First-principles data

According to HSE03, MgScIr4Ga2 [P4/mmm] has a bulk modulus of 212 GPa.
At the DFT-HSE06 level, the Lu_Sc defect in ScTiCu4Al2 [Fddd] (1/4 substitution) shows a density of states within about 0.4 eV of the Fermi level of 0.248 states/eV per atom.
At the DFT-PBEsol level, the (11-20) surface of Rh2Co5Ni [R3m] (6.4 Å film) shows a net magnetic moment of 1.35 μB/atom.
According to DFT-HSE06, the neutral Vac_Na defect (site 2 of 2) in Na3InCl6 [P-31c] (40-atom supercell, elemental reference states) (remark: doubtful: it includes the strain energy of another functional's geometry) has a formation energy of 5.85 eV.
At the DFT-HSE06 level, the Ti_W defect in Ta2WN3 [P3] (1/6 substitution) shows a density of states within about 0.4 eV of the Fermi level of 0.259 states/eV per atom.
According to DFT-HSE06, the neutral Vac_O defect (site 2 of 4) in MgFeCr4O8 [Imm2] (28-atom supercell) has a density of states within about 0.4 eV of the Fermi level of 0.000 states/eV per atom, a net spin moment of the cell of 8 μB and a largest spin moment on one atom of 3.457 μB.
According to DFT-r2SCAN, the ScBN2 (11-20) surface [P3m1] (6.1 Å thin film) has an ionization energy of 2.82 eV.
At the BEEF-vdW level, the Ir3Cu2 (10-11) surface [R-3m] (6.9 Å thin film) shows a work function of 5.22 eV.
At the HSE03 level, Mg5Sc3 [Cmmm] shows a density of states within about 0.4 eV of the Fermi level of 0.689 states/eV per atom.
At the vdW-DF2 level, the neutral Vac_W defect in WMn2 [Fd-3m] (24-atom supercell) shows a density of states within about 0.4 eV of the Fermi level of 1.307 states/eV per atom.
According to DFT-HSE06, a (110) film of LaSc2Al3 (about 12 Å thick (on the ordered crystal's own axes), with In for the outermost Al) has a theoretical band gap of 0.00 eV.
At the rMS-RPBEl level, the LaIrNi2 (11-20) surface [R3m] (8.4 Å thin film) (remark: doubtful: it includes the strain energy of another functional's geometry) shows a surface energy of 1.65 J/m2.
According to rVV10, the neutral Vac_Br defect in Cu2TeBr6 [R-3] (36-atom supercell, elemental reference states) has a formation energy of 1.86 eV.
At the HISS+SOC level, the (100) surface of La5P4As [Immm] (8.5 Å film) (remark: doubtful: this k-mesh is coarse for a metal) shows an ionization energy of 3.77 eV.
At the vdW-DF-C09 level, the (101) surface of Cr2Rh3Zn [P4/mmm] (11.3 Å film) (remark: doubtful) shows a work function of 4.26 eV.
Experiment gives CuInSe2 (I-42d) a shear modulus of 21.81 GPa (polycrystal, 295 K, from pulse-echo speeds of sound) and a Young's modulus of 68.8 GPa (chalcopyrite, ultrasound). At the DFT-r2SCAN level, chalcopyrite CuInSe2 shows a shear modulus (Hill average) of 23.40 GPa, a Young's modulus (Hill average) of 62.29 GPa, an elastic constant C11 of 79.67 GPa, an elastic constant C12 of 52.02 GPa, an elastic constant C13 of 52.31 GPa and an elastic constant C33 of 80.59 GPa.
At the PET-OMat-S (machine-learned potential) level, NpAl4 [Imma] (remark: not the ground state) shows a volume of 18.7 Å³/atom.
At the DFT-HSE06 level, the Se_Si defect in reidite (ZrSiO4) (1/4 substitution) shows a substitution energy of 8.58 eV.
At the DFT-HSE06 level, the (001) surface of Sc5CN4 [I4/m] (6.7 Å film) shows a density of states within about 0.2 eV of the Fermi level of 0.337 states/eV per atom.
According to HISS, the neutral Cs_Sr defect in Cs2Sr2AsSb [P4mm] (24-atom supercell) has a net spin moment of the cell of 1 μB and a largest spin moment on one atom of 0.355 μB.
According to r2SCAN+D3(BJ), BiO2 [C2/c] has a formation energy of -1.15 eV/atom.
At the SevenNet-0 (machine-learned potential) level, the Ni4Cu3Al (100) surface [I4/mmm] (9.0 Å thin film) shows a surface energy of 1.75 J/m2.
According to SevenNet-0 (machine-learned potential), FeCo2Pt3Ni2 [P4mm] has a bulk modulus of 190 GPa.
According to HSE03, the neutral Vac_Nb defect (14-fold site) in martensitic NbCo2Sn (32-atom supercell) has a density of states within about 0.4 eV of the Fermi level of 0.169 states/eV per atom, a spin polarisation near the Fermi level of 70.85 %, a net spin moment of the cell of 19 μB and a largest spin moment on one atom of 1.510 μB.